r2SCAN run on Zn₂SnGeN₄ (Pmn2₁, orthorhombic) finished: net magnetization = 0.00 μB/atom
r2SCAN+rVV10 run on 2H-LiNbSe₂ (P6₃/mmc, hexagonal) finished: volume per atom = 18.0 A^3/atom
r2SCAN run on SrCa₂Ti₃N₆ (C2/m, monoclinic) finished: volume per atom = 12.0 A^3/atom
r2SCAN run on LiGeBO4 (I-4) finished: volume per atom = 10.0 A^3/atom [experimental value: volume = 9.99 Å³/atom (diffraction)]
HSE06 run on LaPtAs (P6₃/mmc, hexagonal) finished: calculated band gap = 0.00 eV
DD-r2SCANH with spin-orbit coupling run on Ba3Pb4Te7 (R3) finished: E_g^dir − E_g (DD-r2SCANH) = 0.00 eV
r2SCAN run on K3Ta3O6(BO3)2 (P-62m) finished: net magnetization = 0.00 μB/atom
PBE run on Mg₃Ir₂Ga₃ (P-6m2, hexagonal) finished: crystallographic density D_x = 8.08 g/cm3, signed distance to the hull of all other phases (positive above) = -46 meV atom⁻¹, atomisation energy per atom = 3.80 eV/atom, density of states at the Fermi level = 0.42 per eV per atom
r2SCAN run on Hf₂Ti₂Ag₃ (I4/mmm, tetragonal), treated as non-magnetic finished: shear modulus G = 51 GPa, tensile modulus = 135 GPa
r2SCAN+U run on NiCo3O4 (Pmn21) finished: calculated minimum direct energy gap = 1.36 eV
r2SCAN run on MgSO₃·5H₂O (P1, triclinic) finished: volume per atom = 8.7 A^3/atom
r2SCAN run on Sc₆Co₆Ni₁₆Al (Fm-3m, cubic) finished: highest magnetic moment on any atom = 1.80 μ_B, μ_0M = 0.40 T, magnitude of the spin polarization at the Fermi level = 32 %, energy of the lowest non-ferromagnetic order relative to the ferromagnetic state = 34 meV per magnetic atom